Calculations on the (111) surface of silver (space group No. 225) (9.6 Å slab) with EAM (force field) yield a γ_surf of 0.9 J m⁻². When Ag (Fm-3m) is measured, the mean surface energy is 1.12 J/m² (solid at melting point).
Calculations on the (100) surface of NiZnAl4 (space group No. 97) (6.0 Å slab) with LDA yield a mean density of states in a window of roughly ±0.2 eV centred on EF of 0.410 states/eV per atom.
With HSE06@PBE, we obtain for the (110) surface of HfSnS4 (space group Imma) (5.1 Å film) an electron affinity (EA) of 4.5 eV.
With mBJ, we obtain for SnGeSi6O16 (space group No. 12) an electron effective mass of 0.44 m₀.
Calculations on the (111) surface of diamond cubic silicon (12.6-Å-thick slab passivated with hydrogen) with HSE06@PBE yield a calculated minimum direct band gap of 2.458 eV. In experiments on bulk Si (Fd-3m), the smallest direct gap is 3.38 eV (298 K, approximate, transition at zone centre, electromodulation reflectance).
With PBEsol, we obtain for the (11-20) surface of MoRu (space group No. 187) (12.3 Å slab) an avg. NN distance rNN of 2.611 Å, a vertical distance between the film's topmost and bottommost nuclei of 10.71 Å and a minimum distance between any two atoms of 2.531 Å.
With LDA, we obtain for the (110) surface of Pb5S2Se3 (space group C2/m) (4.1 Å film) a VBM depth below vacuum of 4.6 eV.
With PBE, we obtain for the (100) surface of Cu2CoO3 (space group No. 59) (3.8 Å slab) (remark: not the ground state) an avg. NN distance rNN of 1.755 Å, a vertical distance between the film's topmost and bottommost nuclei of 2.710 Å and a minimum distance between any two atoms of 1.718 Å.
With rev-vdW-DF2, we obtain for the (111) surface of Nb (space group Im-3m) (5.6 Å film) a mean density of states in a window of roughly ±0.2 eV centred on EF of 0.796 states/eV per atom.
Calculations on the (110) surface of PtAgCu2 (space group No. 25) (8.8 Å slab) with PBEsol yield a work function Φ of 5.0 eV.
Calculations on the (10-11) surface of AuAg2 (space group No. 164) (7.2 Å slab) with PBE yield a mean density of states in a window of roughly ±0.2 eV centred on EF of 0.344 states/eV per atom.
Calculations on a neutral Zr vacancy in a sheet of HfZr2S6 (27 atoms/cell) with HSE06 (remark: doubtful) yield an electron affinity (EA) of 4.8 eV.
Calculations on TiZrGe2Si2 (space group No. 22) with PBEsol yield a mean atomic volume of 16 Å3/atom.
Calculations on TiAsTe (space group No. 71) with PBEsol yield a cell parameter a of 3.538 Å, a unit-cell parameter b of 5.227 Å, a unit-cell edge length c of 12.69 Å, a density ρ of 7.089 g/cm3, an avg. NN distance rNN of 2.688 Å and a minimum distance between any two atoms of 2.573 Å. In the lab, TiAsTe (Immm) shows a = 3.573, b = 5.249, c = 12.794 Å (153 K, on the paper's own axes).
Calculations on the (010) surface of gold(III) oxide (space group No. 43) (6.4 Å slab) with PBE (remark: doubtful: the gap is so narrow that the bands may be crossed or inverted) yield a calculated minimum direct band gap of 0.160 eV.
With HSE06, we obtain for a neutral Te vacancy (site 3 of 3) in WMoSTe3 (space group No. 156) (24 atoms/cell) (remark: doubtful: the moment doesn't fit the electron count, so bands are partly filled on this k-mesh) a calculated HOMO-LUMO gap of 0.000 eV, a net magnetic moment of the simulation cell (spin only) of 1 μB and a maximum local spin moment of 0.722 μB.